Computed values

r²SCAN run on TlCu2InCl6 (thallium copper indium chloride) (R-3) finished: ⟨ε_∞⟩ = 3.702, zero-frequency electronic refractive index (directional average) = 1.924
r2SCAN+D3(BJ)-ATM run on Ba3Ta2O8 (barium tantalum oxide) (R-3m) finished: ⟨ε_∞⟩ = 3.463, zero-frequency electronic refractive index (directional average) = 1.861, birefringence n_∥ − n_⊥ relative to the optic axis = 0.031
N12 run on Ga2SSe2 (I4_1md) finished: ⟨ε_∞⟩ = 5.375, zero-frequency electronic refractive index (directional average) = 2.318, birefringence n_∥ − n_⊥ relative to the optic axis = -0.056
r²SCAN run on Mg6SSe2Te3 (Pm) finished: ⟨ε_∞⟩ = 4.627, zero-frequency electronic refractive index (directional average) = 2.151
r²SCAN run on Ba2Ag5BiSe3S3 (Cm) finished: ⟨ε_∞⟩ = 8.184, zero-frequency electronic refractive index (directional average) = 2.861
LDA run on tetragonal perovskite barium metatitanate, -1.6% (110) biaxial strain finished: ⟨ε_∞⟩ = 6.235, zero-frequency electronic refractive index (directional average) = 2.497 [experimental value: unstrained BaTiO3 (P4mm): refractive index 2.4 (average); unstrained BaTiO3 (tetragonal perovskite, P4mm): electronic permittivity 5.3 (single crystal, ellipsometry)]
r²SCAN run on Sr5MgSeS5 (Cm) finished: ⟨ε_∞⟩ = 4.512, zero-frequency electronic refractive index (directional average) = 2.124
r²SCAN run on CdSnO3 (cadmium metastannate) (R3c) finished: ⟨ε_∞⟩ = 4.546, zero-frequency electronic refractive index (directional average) = 2.132
PBEsol run on ordered NaBeAs0.25P0.75 (Imm2) (remark: doubtful) finished: ⟨ε_∞⟩ = 7.734, zero-frequency electronic refractive index (directional average) = 2.781
r2SCAN+D3(BJ) run on LuTaO4 (lutetium orthotantalate) (I4_1/a) finished: ⟨ε_∞⟩ = 4.370, zero-frequency electronic refractive index (directional average) = 2.090, birefringence n_∥ − n_⊥ relative to the optic axis = -0.059 [experimental value: LuTaO4 (M'-type fergusonite, P2/a, P2/c): electronic permittivity 4.18 (ceramic, 300 K, infrared reflectivity fit)]
PBEsol run on AgZn2GaS4 (silver zinc gallium sulfide) (I-42m) finished: ⟨ε_∞⟩ = 6.787, zero-frequency electronic refractive index (directional average) = 2.605, birefringence n_∥ − n_⊥ relative to the optic axis = -0.015
r2SCAN+D3(BJ)-ATM run on BaSrScNbO6 (Cm) finished: ⟨ε_∞⟩ = 4.635, zero-frequency electronic refractive index (directional average) = 2.153
r²SCAN run on BeCd3Se2Te2 (Pmm2), on the lattice of BeMg3Se2Te2 (remark: doubtful) finished: ⟨ε_∞⟩ = 6.931, zero-frequency electronic refractive index (directional average) = 2.633
PBEsol run on BaCu2HfTe4 (barium copper hafnium telluride) (I222) (remark: doubtful) finished: ⟨ε_∞⟩ = 10.05, zero-frequency electronic refractive index (directional average) = 3.170
PBEsol run on Sc5AgSe8 (scandium silver selenide) (F-43m) (remark: doubtful) finished: ⟨ε_∞⟩ = 8.868, zero-frequency electronic refractive index (directional average) = 2.978
r2SCAN+D3(BJ)-ATM run on Ga3ScO6 (gallium scandium oxide) (R-3) finished: ⟨ε_∞⟩ = 4.202, zero-frequency electronic refractive index (directional average) = 2.050, birefringence n_∥ − n_⊥ relative to the optic axis = -0.030
r²SCAN run on Li3Zr3PdPt2Ga3 (Imm2) (remark: doubtful) finished: ⟨ε_∞⟩ = 17.29, zero-frequency electronic refractive index (directional average) = 4.158
r2SCAN+D3(BJ) run on KIn2TaSe4 (I-42m) finished: ⟨ε_∞⟩ = 7.179, zero-frequency electronic refractive index (directional average) = 2.679
N12 run on ordered MgSe0.5Te0.5 (P4/mmm) (remark: doubtful) finished: ⟨ε_∞⟩ = 8.132, zero-frequency electronic refractive index (directional average) = 2.852
r²SCAN run on Ca3AlGa2Si2NbO14 (C2) finished: ⟨ε_∞⟩ = 3.289, zero-frequency electronic refractive index (directional average) = 1.813
r²SCAN run on ordered Rb0.75K0.25BrF (Amm2) finished: ⟨ε_∞⟩ = 2.681, zero-frequency electronic refractive index (directional average) = 1.637
r²SCAN run on Ag2AlBSe4 (I-4) finished: ⟨ε_∞⟩ = 7.026, zero-frequency electronic refractive index (directional average) = 2.651
PBEsol run on MgBe2Se3 (Cc) finished: ⟨ε_∞⟩ = 5.753, zero-frequency electronic refractive index (directional average) = 2.399
r²SCAN run on PdPbCl6 (R-3m) (remark: doubtful: two programs disagree under PBEsol) finished: ⟨ε_∞⟩ = 5.199, zero-frequency electronic refractive index (directional average) = 2.280